Q: What does r2SCAN give for ordered Mg0.5Cd0.25Zn0.25O (Cm) (+1% biaxial strain in the (001) plane) (remark: without LO-TO splitting)?
A: The ω_max(Γ) is 561 1/cm.

Task: estimate the Tersoff (force field) result for wurtzite GaAs (-3% biaxial strain in the (11-20) plane) (remark: without LO-TO splitting).
Answer: ω_max(Γ) 366 1/cm
When GaAs (P63mc) is measured, the highest zone-centre phonon is 267 cm⁻¹ (nanostructure, Raman scattering at room temperature).